First-principles data

| compound | symmetry | system | method | remark | result | measured |
|---|---|---|---|---|---|---|
| hexagonal lanthanum tribromide | P6₃/m | - | LAK | - | computed direct gap Eg^dir 3.73 eV | band gap 5.9 eV |
| β-uranic oxide | P2₁ | - | vdW-DF2 | - | a-axis length 4.183 Å; unit-cell edge length b 14.553 Å; c-axis lattice parameter 10.949 Å; β angle 91.89 degrees | - |
| B2 caesium iodide | - | - | vdW-DF2 | - | formation energy from the elements -1.7 eV atom⁻¹ | formation enthalpy -346.6 kJ/mol (298 K) |
| fcc strontium | - | - | vdW-DF3-opt2 | - | vL 2.84 km s⁻¹; transverse sound velocity vt 1.62 km s⁻¹; Debye temperature θD 133 K | longitudinal speed of sound 2.7 km/s, transverse speed of sound 1520 m/s, Debye temperature 147 K (compiled low-temperature limit) |
| YB₆ (yttrium hexaboride) | Pm3̄m | - | r²SCAN+D3 | - | second-order elastic constant C33 492 GPa; second-order elastic constant C44 39.8 GPa; second-order elastic constant C66 39.8 GPa | - |
| marcasite chromium diantimonide | - | r2SCAN-optimized structure | LAK | - | computed E_gap 0.0 eV | band gap 0.14 eV (marcasite/loellingite type, 200 to 260 K, thermal gap, from slope Eg/2kT, resistivity vs temperature) |
| NaNO2 | Imm2 | - | PBEsol, harmonic, on the crystal relaxed again in that | - | maximum phonon frequency at Γ with the non-analytical term correction 1365 1/cm | - |
| Ca₄GdO(BO₃)₃ (calcium gadolinium oxoborate) | Cm | - | PBE | - | spin magnetic moment of Gd 6.78 μ_B | - |
| Mn5Si3-type Zr5Si3 | P63/mcm | - | rev-vdW-DF2 | - | a-axis length 7.976 Å; c-axis lattice parameter 5.547 Å | a = 7.885, c = 5.558 Å (Mn5Si3 type) |
| alpha-calcium metal | - | - | LAK | - | second-order elastic constant C33 23.9 GPa; second-order elastic constant C44 19.1 GPa; second-order elastic constant C66 19.1 GPa | C44 16.3 GPa (inelastic neutron scattering) |
| K₂Te (dipotassium telluride) | Fm3̄m | - | r²SCAN-L | - | a-axis length 8.128 Å | a = 8.15 Å (fluorite, X-ray diffraction) |
| C15 ScNi₂ | - | - | optB88-vdW | - | spin magnetic moment of Sc 0.00 μ_B; spin magnetic moment of Ni 0.00 μ_B | - |
| cubic Laves phase GdFe₂ | - | - | HSEsol | - | formation energy from the elements 0.1 eV atom⁻¹ | formation enthalpy -34.79 kJ/mol (298 K, solution calorimetry in molten Al) |
| URu₂Si₂ | I4/mmm | - | r2SCAN | - | binding energy per atom relative to free atoms 6.31 eV atom⁻¹ | - |
| alpha-dimagnesium silicate | - | - | r²SCAN0 | - | cell volume per atom 10 Å^3/atom | volume 10.34 Å³/atom (diffraction) |
| Bi₂O₂Se (bismuth oxyselenide) | I4/mmm | - | BLYP | - | ε∞ 12.7 | electronic permittivity 13.3 (single crystal, in the basal plane, infrared reflectivity fit) |
| C16 Zr₂Ni | - | - | BEEF-vdW | - | spin magnetic moment of Ni 0.00 μ_B | - |
| Pd2Si | P-62m | - | PET-OMat (a learned potential that was trained on PBE), at its own relaxed structure and not DFT's | - | cell volume per atom 14 Å^3/atom | volume 13.94 Å³/atom (diffraction) |
| 3C-carborundum | - | - | r2SCAN | - | computed direct gap Eg^dir 5.06 eV | smallest direct gap 6.0 eV (3C, 298 K) |
| Ca₃Fe₂Si₃O₁₂ garnet | - | - | AM05 | - | cell volume per atom 11 Å^3/atom | volume 10.97 Å³/atom (293 K, diffraction) |
| CdCl2-type nickelous iodide | - | using the Hubbard-U-corrected r2SCAN-rVV10 structure | PBEsol | on the structure from r²SCAN+U+rVV10 | ε∞ 11.6 | - |
| W5B21 | P63/m | - | r2SCAN | - | formation energy from the elements -0.2 eV atom⁻¹ | - |
| α-elemental thallium | - | - | r²SCANh | - | compression modulus 34 GPa | bulk modulus 35.4 GPa |
| Mn3Si | Fm-3m | - | BEEF-vdW | - | cell volume per atom 11 Å^3/atom | volume 11.71 Å³/atom (diffraction) |
| Ba3ThSe7 | Imm2 | on the r2SCAN+rVV10 structure | G₀W₀@PBE | - | computed E_gap 2.1 eV | - |
| K₃NaSn₃Se₈ | P4/nbm | - | r²SCAN, corrected for spin-orbit coupling | - | formation energy from the elements -0.9 eV atom⁻¹ | - |
| γ-copper monoiodide | F4̄3m | - | OFR2 | - | vL 3.39 km s⁻¹; transverse sound velocity vt 1.63 km s⁻¹; Debye temperature θD 181 K | longitudinal speed of sound 2.797 km/s (zincblende, single crystal, 300 K, Hill average of single-crystal constants, ultrasonic pulse), Debye temperature 181 K (zincblende) |
| TaV₂ Laves phase | Fd3̄m | - | r²SCAN0 | - | a-axis length 7.166 Å | a = 7.16 Å (diffraction) |
| LaB₄ (lanthanum tetraboride) | P4/mbm | - | r²SCAN0 | - | formation energy from the elements -0.7 eV atom⁻¹ | - |
| MAX-phase Ti₂GeC | - | - | LDA | - | shear modulus of a randomly oriented polycrystal 121 GPa; E_iso 296 GPa; Poisson's ratio (polycrystalline average) 0.225; second-order elastic constant C11 324 GPa; second-order elastic constant C12 90.0 GPa; second-order elastic constant C13 115 GPa | - |
| Pd(IO₃)₂ (palladium(II) iodate) | Pbca | - | PBE0 | - | a-axis length 6.208 Å; unit-cell edge length b 6.367 Å; c-axis lattice parameter 14.755 Å | a = 5.839, b = 6.037, c = 15.071 Å (293 K, diffraction, on the paper's own axes) |
| Ti₂AlC MAX phase | - | - | rVV10 | - | formation energy from the elements -0.7 eV atom⁻¹ | - |